Simulation summary

crystal; symmetry; case; functional; V/N [Å³ per atom]; measured
Hg₂ICl; I4mm; -; r2SCAN+D4; 32.3; -
hexagonal lanthanum(III) chloride; P6₃/m; -; r²SCAN; 27.0; -
HgCu₄RbP₂; I4/mmm; -; r²SCAN; 24.5; -
BiAsF₆; R3; -; vdW-DF-cx; 18.2; -
AlAuSe₂; Cc; -; r²SCAN; 24.6; -
Ta₂SnO₆; P3̄1m; -; r2SCAN+rVV10; 13.8; Ta2SnO6 (Cc): volume = 12.85 Å³/atom (diffraction)
Zr₃Te₂; I4/mmm; -; r2SCAN+D4; 26.0; -
BeMgB₂O₅; P2₁/c; -; r²SCAN; 9.2; -
TcY₂Lu; Pnma; -; r²SCAN; 26.2; -
In₄BaLi; Pmma; -; r²SCAN; 27.6; -
ScAgCs₂F₆; Fm3̄m; -; r²SCAN; 18.1; -
CaGeAs; Cmcm; -; r²SCAN; 25.6; -
Rh₃Y₅; P6₃/mcm; -; r²SCAN; 23.3; -
Al₃AuMg₂; Cmcm; spin-restricted; r²SCAN; 19.2; -
half-Heusler BiNiPr; -; -; r2SCAN+rVV10; 24.0; -
CrAlB; Cmcm; no spin; r²SCAN; 10.1; -